Computed values

* MgAl in R-3m, (10-10) surface, 6.2 Å film: PBE+D3(BJ) (remark: doubtful) density of states within about 0.2 eV of the Fermi level 0.456 states/eV per atom
* Al2PAs in P3m1, (11-20) surface, 11.8 Å film: PBE ionization energy 5.55 eV
* AuTlSe2 (gold thallium selenide) in I-4m2, #119, (100) face, d_slab = 5.5 Å: PBEsol density of states within about 0.2 eV of the Fermi level 0.717 states/eV per atom
* zinc-blende gallium phosphide (110) surface in F-43m, #216, d_slab = 3.8 Å: HSE06 computed smallest direct gap 2.838 eV; vs experiment: bulk GaP (F-43m): smallest direct gap = 2.78 eV (E0 end point of the alloy series)
* titanium dioxide (TiO2) in P3_221, #154: MACE-MPA-0 (machine-learned potential) volume 19.7 Å³/atom; vs experiment: TiO2 (P42/mnm): volume = 10.39 Å³/atom (diffraction)
* ordered Ga0.75Al0.25As (11-20) surface in P3m1, #156, d_slab = 4.0 Å: LDA electron affinity 3.80 eV
* ordered Mg0.5Zn0.5Sn0.5Ge0.5O3 in R3, #146: rigid-ion Morse (force field) energy of mixing from MgZnSn2O6 and MgZnGe2O6 in the R3 structure 11.28 meV/atom
* ordered Sr0.5Ca0.5TiO3 in I-42m, #121: PBEsol highest zone-centre vibration of the computed cell 814.6 cm⁻¹
* Fe2GaN (iron gallium nitride) in P2_1, #4, (100) face, d_slab = 4.1 Å: PBEsol density of states within about 0.2 eV of the Fermi level 0.719 states/eV per atom, spin polarisation near the Fermi level -30.69 %, largest spin moment on one atom 2.259 μB
* ordered Ta0.5Nb0.5SF2 in P4/mmm, #123, neutral Nb-on-Ta antisite defect, pure-element reservoirs, 32-atom supercell: PBEsol defect formation energy -0.21 eV
* Pd-Au-Sn compound PdAuSn8 in C222, #21: PBE volume 25.5 Å³/atom
* claudetite (arsenic trioxide) in P2_1/c, #14: PBE+D3(BJ) mean spacing of the layers 6.426 Å
* Fe-Ni compound Fe3Ni2 in Fmmm, #69: EAM (force field) volume 11.3 Å³/atom
* Zr2AlC MAX phase in P63/mmc, N substituting for C, 1 in 8: TPSS (remark: doubtful: it includes the strain energy of another functional's geometry) substitution energy -1.86 eV
* r-BN in R3m, sheet, 4 layers: non-SCC DFTB+LJ (tight binding) mean electron mass 0.54 m_e
* alpha-vanadium pentoxide (010) surface in Pmmn, #59, d_slab = 5.8 Å: PBEsol electron affinity 5.07 eV; vs experiment: V2O5 (Pmmn): electron affinity = 6.46 eV